Simulation summary

Task: estimate the HSE06 result for GaPt4Ba [F-43m].
Answer: volume per atom 19.2 Å3/atom

Q: What does PET-OMat-S (machine-learned potential) give for LaBa3 [Cmmm]?
A: The volume per atom is 54.9 Å3/atom.

Task: estimate the EAM (force field) result for TaPd [P4/nmm] (remark: doubtful: it relaxed to a cell whose proportions differ from the given one's by over 8%).
Answer: volume per atom 17.1 Å3/atom

Q: What does r²SCAN give for ZnLi2SiS4 [Pmn2_1]?
A: The volume per atom is 19.3 Å3/atom.

Q: What does vdW-DF2 give for Si7C [Pmm2] (uniaxially strained by -0.8% along [100])?
A: The volume per atom is 18.2 Å3/atom.

Task: estimate the HSE06 result for Cu2NiIr [P4mm].
Answer: volume per atom 12.2 Å3/atom

Q: What does TPSS give for ZnLiP [F-43m]?
A: The volume per atom is 15.6 Å3/atom.
In the lab, it shows a volume of 16.08 Å³/atom (diffraction).

Task: estimate the LDA result for CsKF2 [R-3m].
Answer: volume per atom 20.6 Å3/atom

Task: estimate the PET-OMAD-S+D3(BJ) (machine-learned potential) result for AlGa5Sb6 [P3m1].
Answer: volume per atom 27.6 Å3/atom

Q: What does N12 give for PbHgS2 [P-4m2] (at 0.5 GPa)?
A: The volume per atom is 29.8 Å3/atom.

Task: estimate the PBEsol result for Li4Co [I4/m].
Answer: volume per atom 14.9 Å3/atom

Q: What does HSE03 give for InAuNiPd [Pmmm]?
A: The volume per atom is 15.6 Å3/atom.